DFT results

Experimentally, B6O (R-3m) has a shear modulus of 207 GPa (polycrystal, 99% dense, pulse-echo ultrasound) and a Young's modulus of 470 GPa (ceramic, 298 K, with <1% boron, extrapolated to zero porosity). α-B₆O was studied in r2SCAN+rVV10, where its modulus of rigidity (G) equals 219 GPa and its Young's modulus equals 503 GPa. PtIr [R3̄m, rhombohedral] was studied in r2SCAN+D4, where its modulus of rigidity (G) equals 126 GPa and its Young's modulus equals 336 GPa. Within r2SCAN+U, Ti2VO5 [Cc] is found to have a modulus of rigidity (G) of 84 GPa and a Young's modulus of 218 GPa. half-Heusler MgLiSb was studied in DFT (r2SCAN), where its modulus of rigidity (G) equals 10 GPa and its Young's modulus equals 27 GPa. Within r2SCAN+rVV10, CsCl-type SrTe [Pm3̄m, cubic] is found to have a modulus of rigidity (G) of 16 GPa and a Young's modulus of 43 GPa. Within DFT (r2SCAN), MnMo₄Ta₅ [P4/mmm, tetragonal] is found to have a modulus of rigidity (G) of 89 GPa and a Young's modulus of 239 GPa. Rh₄Ti [I4/m, tetragonal] was studied in DFT (r2SCAN), where its modulus of rigidity (G) equals 121 GPa and its Young's modulus equals 314 GPa. Within DFT (r2SCAN), RbLuO2 [R-3m] is found to have a modulus of rigidity (G) of 58 GPa and a Young's modulus of 144 GPa.